Computed values

When ordered In$_{0.25}$Al$_{0.75}$P$_{0.75}$Sb$_{0.25}$ in Pmm2 is calculated with rev-vdW-DF2 (remark: without LO-TO splitting), the top optical phonon is 415 cm-1. In experiments on CO2 (alpha-CO2 (cubic), Pa-3), the highest zone-centre phonon is 2344 cm⁻¹ (film, 65 K, infrared transmission spectroscopy). We ran rev-vdW-DF2 on CO$_2$ phase III (under 4 GPa pressure) (remark: without LO-TO splitting) and found that its top optical phonon is 2367 cm-1. When GaIn3N3As in P3m1 is calculated with PET-MAD-S 1.6 (machine-learned potential) (remark: without LO-TO splitting), the top optical phonon is 618 cm-1. When Cd$_3$SnS$_3$Se in P4/mmm is calculated with PET-MAD-S 1.6 (machine-learned potential) (remark: without LO-TO splitting), the top optical phonon is 212 cm-1. When Mn2RuGaN in P4/mmm is calculated with PET-OMat-S (machine-learned potential) (remark: without LO-TO splitting), the top optical phonon is 587 cm-1. We ran PBEsol on Zr4FeIr3 in I4/mmm (remark: without LO-TO splitting) and found that its top optical phonon is 256 cm-1. When SrPbF$_6$ in R$\bar{3}$ is calculated with PBEsol (remark: without LO-TO splitting), the top optical phonon is 508 cm-1. We ran PBEsol on Li$_3$SbO$_4$ in I4/mmm (remark: without LO-TO splitting) and found that its top optical phonon is 690 cm-1. We ran PBEsol on ScAg$_2$AsS$_4$ in P2/m (remark: without LO-TO splitting) and found that its top optical phonon is 296 cm-1. When TaMnCu$_6$ in P4/mmm is calculated with r2SCAN (remark: without LO-TO splitting), the top optical phonon is 266 cm-1. When MgHf$_3$N$_4$ in I4/mmm is calculated with MACE-MPA-0 (machine-learned potential) (remark: without LO-TO splitting), the top optical phonon is 451 cm-1. When OsS$_2$Cl$_{12}$ in C2/m is calculated with rVV10 (remark: without LO-TO splitting), the top optical phonon is 407 cm-1. When C$_8$H$_8$N$_2$O$_2$ in C2/c is calculated with HSE06+D3(BJ) (remark: without LO-TO splitting), the top optical phonon is 3329 cm-1. When Cs$_3$LuF$_6$ in Fm$\bar{3}$m is calculated with PBEsol (remark: without LO-TO splitting), the top optical phonon is 500 cm-1. When Co2Fe2Ni3 in Cm is calculated with EAM (force field) (remark: without LO-TO splitting), the top optical phonon is 292 cm-1. When Cu$_3$AgIn$_5$ in I$\bar{4}$m2 is calculated with PET-OMat-S (machine-learned potential) (remark: without LO-TO splitting), the top optical phonon is 173 cm-1. When Au5Zn in P-62m is calculated with AM05 (remark: without LO-TO splitting), the top optical phonon is 177 cm-1. When SrNi$_2$Ga$_5$ in Immm is calculated with PET-OMat-S (machine-learned potential) (remark: without LO-TO splitting), the top optical phonon is 308 cm-1. We ran r2SCAN on Li$_2$CdIn in F$\bar{4}$3m (remark: without LO-TO splitting) and found that its top optical phonon is 314 cm-1. When V$_2$Ir$_3$Cd in P4/mmm is calculated with PET-OMAD-S (machine-learned potential) (remark: without LO-TO splitting), the top optical phonon is 292 cm-1. We ran r2SCAN+D3(BJ) on oxammite (C$_2$H$_{10}$N$_2$O$_5$) (under 2 GPa pressure) (remark: without LO-TO splitting) and found that its top optical phonon is 3334 cm-1. We ran PET-OMat-S (machine-learned potential) on CsLaAs in Imm2 (remark: without LO-TO splitting) and found that its top optical phonon is 160 cm-1. We ran PBEsol on Al$_3$As$_2$Sb in P$\bar{3}$m1 (remark: without LO-TO splitting) and found that its top optical phonon is 312 cm-1. We ran PET-OMat-S (machine-learned potential) on TiV$_4$Mo in F$\bar{4}$3m (remark: without LO-TO splitting) and found that its top optical phonon is 371 cm-1.